{"formula": "ordered Hf0.5Zr0.5O2(010) surface", "sg": "Pmmn, no. 59", "case": "5.4 Å film", "xc": "PBE", "valence band maximum below the vacuum level [eV]": 4.85}
{"formula": "InGa2AlP4 (indium gallium aluminum phosphide)", "sg": "Cm, no. 8", "case": "(010) face, 9.8 Å film", "xc": "PBEsol", "valence band maximum below the vacuum level [eV]": 5.45}
{"formula": "SbGaSe2Te", "sg": "Cm", "case": "sheet, 1 layer", "xc": "PBE+D3(BJ)", "remark": "doubtful", "valence band maximum below the vacuum level [eV]": 4.75}
{"formula": "ordered Ge0.4Si0.6(001) surface", "sg": "C2/m, no. 12", "case": "16.0 Å film, hydrogen-capped", "xc": "PBEsol", "valence band maximum below the vacuum level [eV]": 4.68}
{"formula": "LaBiO2I2", "sg": "P4mm, no. 99", "case": "2D sheet, 3 layers", "xc": "PBE+D4", "remark": "doubtful", "valence band maximum below the vacuum level [eV]": 6.41}
{"formula": "ordered ZnS0.5Se0.5(11-20) surface", "sg": "R3m, no. 160", "case": "3.9 Å film", "xc": "HSE06@PBE", "valence band maximum below the vacuum level [eV]": 6.69}
{"formula": "BiPO4", "sg": "Cmcm", "case": "(001) surface, 10.8 Å film", "xc": "WC", "valence band maximum below the vacuum level [eV]": 7.21}
{"formula": "ordered KCl0.6Br0.4(100) surface", "sg": "Immm, no. 71", "case": "6.7 Å film", "xc": "PBE", "valence band maximum below the vacuum level [eV]": 5.27}
{"formula": "ferroelectric LiTaO3", "sg": "R3c", "case": "(11-20) surface, 10.3 Å film", "xc": "PBEsol", "valence band maximum below the vacuum level [eV]": 6.80}
{"formula": "NaLi5P2", "sg": "P3m1", "case": "(11-20) surface, 8.6 Å film", "xc": "PBEsol", "valence band maximum below the vacuum level [eV]": 3.54}
{"formula": "SnSb2Te4", "sg": "R-3m, no. 166", "case": "2D sheet, 1 layer", "xc": "rev-vdW-DF2", "valence band maximum below the vacuum level [eV]": 5.09}
{"formula": "cubic BAs", "sg": "F-43m", "case": "(110) surface, 11.8 Å film", "xc": "PBEsol", "valence band maximum below the vacuum level [eV]": 5.12}
{"formula": "ZrGeO4(100) surface", "sg": "I-4m2, no. 119", "case": "3.8 Å film", "xc": "HSE06", "valence band maximum below the vacuum level [eV]": 8.92}
{"formula": "ordered Hg0.5Zn0.5Se(11-20) surface", "sg": "P3m1, no. 156", "case": "6.2 Å film", "xc": "r2SCAN", "valence band maximum below the vacuum level [eV]": 5.94}
{"formula": "ordered Ge0.5Si0.5O2(100) surface", "sg": "P21, no. 4", "case": "8.8 Å film", "xc": "HSE06@PBE", "valence band maximum below the vacuum level [eV]": 9.76}
{"formula": "orthorhombic PdS2", "sg": "Pbca, no. 61", "case": "2D sheet, 2 layers", "xc": "LDA", "valence band maximum below the vacuum level [eV]": 5.42}
{"formula": "Ga3AlP2As2", "sg": "Cm", "case": "(010) surface, 7.9 Å film", "xc": "revPBE", "valence band maximum below the vacuum level [eV]": 5.19}
{"formula": "chalcopyrite ZnSnP2(110) surface", "case": "4.0 Å film", "observed": "ZnSnP2 (I-42d): ionisation energy 5.2 eV", "xc": "vdW-DF-cx", "valence band maximum below the vacuum level [eV]": 5.30}
{"formula": "ordered In0.5Ga0.5Se", "sg": "P-3m1, no. 164", "case": "2D sheet, 4 layers", "xc": "LDA", "valence band maximum below the vacuum level [eV]": 5.68}
{"formula": "theta-Al2O3(001) surface", "sg": "C2/m, no. 12", "case": "22.0 Å film", "xc": "PBE", "valence band maximum below the vacuum level [eV]": 6.54}
{"formula": "SnGeSeTe", "sg": "Pm", "case": "sheet, 3 layers", "xc": "LDA", "remark": "doubtful", "valence band maximum below the vacuum level [eV]": 4.07}
{"formula": "In3AlGaP5 (indium aluminum gallium phosphide)", "sg": "Cm, no. 8", "case": "(010) face, 4.0 Å film", "xc": "PBEsol", "valence band maximum below the vacuum level [eV]": 5.57}
{"formula": "wurtzite GaAs(10-10) surface", "sg": "P63mc, no. 186", "case": "6.9 Å film", "observed": "GaAs (F-43m): ionisation energy 5.47 eV (vacuum-cleaved surface)", "xc": "PBEsol", "valence band maximum below the vacuum level [eV]": 4.94}
{"formula": "Y2O3 (yttrium oxide)", "case": "thin film exposing the (0001) face, about 10 Å thick, with Sc for the outermost Y", "xc": "PBEsol", "valence band maximum below the vacuum level [eV]": 5.01}
{"formula": "cuprite-type Ag2O(111) surface", "case": "10.9 Å film", "xc": "HSE06", "valence band maximum below the vacuum level [eV]": 5.71}
{"formula": "Ga4TeSeS2", "case": "2D sheet", "xc": "PBEsol", "remark": "doubtful", "valence band maximum below the vacuum level [eV]": 5.56}
{"formula": "BiSb3S3Te3", "sg": "Cm", "case": "sheet, 2 layers", "xc": "revPBE+D3(BJ)", "remark": "doubtful", "valence band maximum below the vacuum level [eV]": 5.72}
{"formula": "Cd2SbPS6", "case": "2D sheet", "xc": "PBEsol", "remark": "doubtful", "valence band maximum below the vacuum level [eV]": 6.13}
{"formula": "antifluorite Na2Te(110) surface", "case": "7.8 Å film", "xc": "PBE", "valence band maximum below the vacuum level [eV]": 4.56}
{"formula": "diamond-cubic Ge", "sg": "Fd-3m", "case": "(111) surface, 10.0 Å film, hydrogen-capped", "xc": "PBEsol", "valence band maximum below the vacuum level [eV]": 4.48}
{"formula": "alpha-Sn", "sg": "Fd-3m", "case": "(111) surface, 3.8 Å film, hydrogen-capped", "xc": "r2SCAN", "valence band maximum below the vacuum level [eV]": 5.07}
{"formula": "MoAsBr", "case": "2D sheet", "xc": "HSEsol", "remark": "doubtful", "valence band maximum below the vacuum level [eV]": 6.49}